DFT results

Within DFT-PBEsol, CrIr2Rh (space group #123) is found to have a net moment of 0.29 μB/atom. Within DFT (r2SCAN), TaNbMo12 (space group #148) is found to have a volume of 15.9 Å³/atom. Within hybrid DFT (HSE06), Ga2BPAs2 (space group #44) (+3% biaxial strain parallel to (001)) is found to have a longest distance from B to its first shell of neighbours of 2.173 Å and a strain normal to the (001) plane of -2.080 %. VNi6Ge6 (space group #191) was studied in DFT-PBEsol, where its density equals 8.452 g/cm³, its mean distance to the nearest neighbour equals 2.425 Å, its lattice constant a equals 4.985 Å, its lattice constant c equals 7.659 Å and its mean distance from the V site to its 20 nearest neighbours equals 2.999 Å. Pb3CdSSe3 (space group Imm2) (-1% uniaxial strain along [100]) was studied in DFT-PBEsol, where its hole mass (harmonic mean over directions) equals 0.223 m_e. LaIr2AsSi (space group I4mm) was studied in rMS-RPBEl, where its density of states within about 0.2 eV of the Fermi level equals 0.355 states/eV per atom. HfZr2STe5 (space group #8) was studied in HSE06+D3(BJ), where its density of states within about 0.2 eV of the Fermi level equals 0.112 states/eV per atom. Within DFT (r2SCAN), RhPt2AlGa (space group #65) (+2.4% biaxial strain parallel to (100)) is found to have a density of states within about 0.2 eV of the Fermi level of 0.280 states/eV per atom and a mean in-plane stress, positive in tension of 6.843 GPa. Within DFT-PBEsol, TaCoNiAl5 (space group Pmm2) is found to have a volume of 13.8 Å³/atom. Co4Ge (space group #15) was studied in hybrid DFT (HSE06) (remark: doubtful: it includes the strain energy of another functional's geometry), where its energy of formation equals -0.01 eV/atom. Within r2SCANh, Ge (space group P43212) is found to have a theoretical smallest direct gap of 1.120 eV. tetragonal CaTiO3 (space group I4/mcm) (+1.6% uniaxial strain along [100]) was studied in rigid-ion Morse (force field), where its energy relative to the unstrained cell equals 2.132 meV/atom and its uniaxial stress, positive in tension equals 3.756 GPa. Within DFT-PBEsol, CdGeAs2 (space group #115) is found to have a density of states within about 0.2 eV of the Fermi level of 0.184 states/eV per atom, a mean Fermi velocity of 3.872 10⁵ m/s, a shear modulus (Hill average) of 21.89 GPa, a Young's modulus (Hill average) of 58.47 GPa, an elastic constant C11 of 80.58 GPa and an elastic constant C12 of 44.80 GPa. Experimentally, CdGeAs2 (I-42d) has a shear modulus of 29.5 GPa and a Young's modulus of 76.2 GPa. Within PBEsol+DMFT, HfNi7 (space group #187) (+3.6% [1-100]/[0001] shear strain) is found to have a theoretical band gap of 0.00 eV. Rb2LaInTe4 (space group P2/m) was studied in SevenNet-0 (machine-learned potential), where its energy of formation equals -1.08 eV/atom. Within AM05, Mg4FeSTe4 (space group I-4) (remark: doubtful: it includes the strain energy of another functional's geometry) is found to have an energy of formation of -0.63 eV/atom. YAu2SnAl (space group #129) (using the YAu2GaAl cell parameters) was studied in DFT (r2SCAN) (remark: doubtful), where its density of states within about 0.2 eV of the Fermi level equals 0.259 states/eV per atom. Within DFT-PBEsol, NbVO5 (space group #129) is found to have an elastic constant C33 of 114.3 GPa, an elastic constant C44 of 36.34 GPa, a Poisson's ratio (Hill average) of 0.289, a longitudinal speed of sound in a polycrystal of 6.316 km/s, a transverse speed of sound in a polycrystal of 3.441 km/s and an elastic Debye temperature of 482.7 K. Li2MnCl4 (space group #82) was studied in hybrid DFT (HSE06), where its net moment equals 0.71 μB/atom. Nb8Mn (space group #139) was studied in MACE-MPA-0 (machine-learned potential), where its energy of formation equals -0.03 eV/atom. Within hybrid DFT (HSE06), Y4PdCu2Zn (space group #166) is found to have an energy of formation of -0.49 eV/atom. La4SnTe4 (space group #12) was studied in DFT-PBEsol, where its energy of formation equals -1.36 eV/atom. CH4N2Se (space group #26) was studied in B3PW91, where its theoretical smallest direct gap equals 4.414 eV. TiCuGa2 (space group #63) was studied in BEEF-vdW, where its volume equals 15.3 Å³/atom.